Simulation summary

crystal; space group; system; theory; remark; result; lab value
Ag3AsSe3; R3c; -; PET-MAD-S 1.6 (machine-learned potential); -; cell volume per atom 24.0 Å³/atom; volume = 23.06 Å³/atom (diffraction)
ZnInGaTe4; C2; -3% biaxial strain in the (001) plane; DFT (PBEsol); -; cell volume per atom 29.7 Å³/atom; -
Ba2ZrTiO6; Fm-3m; -; DFT (r2SCAN); -; theoretical E_g^dir 2.812 eV; -
Ti2Ni2GeSi3; Pm; +3% biaxial strain in the (001) plane, other dimensions held; DFT (r2SCAN); -; near-Fermi-level density of states (DOS, window half-width ≈ 0.2 eV) 0.618 states/eV per atom; -
MoRu2IrO8; Cmm2; -; PET-OMat-S (machine-learned potential); -; minimum optical phonon frequency ω_min at the Γ point (imaginary modes negative) 173.2 1/cm; -
ordered SnS0.5Se1.5; -; free-standing 2D crystal, on the lattice of W2SSe3; DFT (r2SCAN); doubtful: a control may not isolate what it is meant to, or may not be quite as described; near-Fermi-level density of states (DOS, window half-width ≈ 0.2 eV) 0.444 states/eV per atom; -
ZrTiSiN; R3m; -; PET-OMat-S (machine-learned potential); -; "elastic modulus C44 30.74 GPa; polycrystalline Poisson's ratio ν (Hill average) 0.376; polycrystalline longitudinal sound velocity 6.286 km/s; speed of sound (shear waves, polycrystal) 2.804 km/s; θ_D from the mean sound velocity 389.1 K"; -
ZrV2N3; I4/mmm; on the lattice of ZrTi2N3; DFT (PBEsol); -; near-Fermi-level density of states (DOS, window half-width ≈ 0.2 eV) 0.692 states/eV per atom; -
fluorite-type SiO2; -; -; MACE-MPA-0 (machine-learned potential); -; energy per atom referenced to the P43212 structure 1159 meV per atom; -
ScGa2AlO6; R3; -3% biaxial strain in the (0001) plane; PBEsol0; -; theoretical band gap 7.14 eV; -
MnGa2GeO6; P-6m2; -; DFT (PBEsol); -; formation energy from the elements -1.58 eV atom⁻¹; -
3R-WSe2; -; -; rVV10; -; bulk modulus B 51 GPa; WSe2 (P63/mmc): bulk modulus = 72 GPa
MnFe3B4; Pm; -2% biaxial strain in the (001) plane; DFT (PBEsol); -; cell volume per atom 7.8 Å³/atom; -
CsNiCl3; P63/mmc; +2.4% uniaxial strain along [0001], other dimensions held; DFT (PBEsol); -; net magnetization 0.40 μB per atom; -
ScTaO4; P-4m2; -; DFT (PBE); -; cell volume per atom 10.8 Å³/atom; -
Cs2HgF4; I4/mmm; -; DFT (PBEsol); -; theoretical E_g^dir 3.373 eV; -
Ca2PbSnO6; I4/m; at 6 GPa; GLLB-SC; -; conduction-band effective mass 0.32 mₑ; -
Ge2SbInTe5; P3m1; P3m1 order with 10% unlike pairs; rVV10; -; cell volume per atom 31.1 Å³/atom; -
InGaSe2; R3m; -; PBE+D3(BJ); -; formation energy from the elements -0.50 eV atom⁻¹; -
rock-salt CdTe; Fm-3m; +0.5% biaxial strain in the (001) plane; DFT (r2SCAN); -; cell volume per atom 28.4 Å³/atom; unstrained CdTe (F-43m): volume = 34.01 Å³/atom (diffraction)
TiRuSi; Pnma; -; WC; -; formation energy from the elements -0.84 eV atom⁻¹; -
A15 W; -; -; EAM (force field); -; ΔE vs. FCC -66.45 meV per atom; -
PbSi4C5; R3m; +0.5% uniaxial strain along [0001]; DFT (PBE); -; "cell length a 3.217 Å; unit cell dimension c 40.17 Å; mass density 5.253 g/cm^3; mean nearest-neighbor separation 1.918 Å; minimum distance from Si to its nearest neighbors 1.842 Å; distance from silicon to the furthest atom in its first coordination sphere 1.959 Å"; -
MnZn3; P4/mmm; +1.6% biaxial strain in the (001) plane; MS2; -; "near-Fermi-level density of states (DOS, window half-width ≈ 0.4 eV) 0.370 states/eV per atom; maximum site-projected spin moment 3.049 Bohr magnetons"; unstrained MnZn3 (α): ordered moment = 2.5 μB (for Mn, neutron diffraction)
MgZnAl4O8; F-43m; -; PBE+D3; -; hole effective mass (harmonic mean over directions) 1.045 mₑ; -
GeV3C3Sn; Pmm2; -; DFT (PBEsol); -; distance from carbon to the furthest atom in its first coordination sphere 2.145 Å; -
WTiO4; Cmmm; -1.2% uniaxial strain along [001]; DFT (PBE); -; "near-Fermi-level density of states (DOS, window half-width ≈ 0.2 eV) 0.615 states/eV per atom; energy relative to the unstrained structure 1.507 meV per atom; axial stress under uniaxial loading (tensile positive) -3.523 GPa"; -
Y2InGaO6; P-3m1; -; DFT (PBEsol); doubtful; hole effective mass (harmonic mean over directions) 4.286 mₑ; -
RuCu; C2/m; -; MACE-MPA-0 (machine-learned potential); -; cell volume per atom 13.0 Å³/atom; -
SrPb; Cmcm; +2% uniaxial strain along [100], other dimensions held; PBE+D3; -; theoretical band gap 0.00 eV; -
WMo3Se4Te4; Pm; +2.25% biaxial strain in the (001) plane; rev-vdW-DF2; -; "distance from tungsten to the furthest atom in its first coordination sphere 2.742 Å; out-of-plane strain ε_⊥ for the (001) orientation -1.168 %"; -
Sn2SiGeO8; Pmmm; -; HSE06@PBE; -; theoretical band gap 2.98 eV; -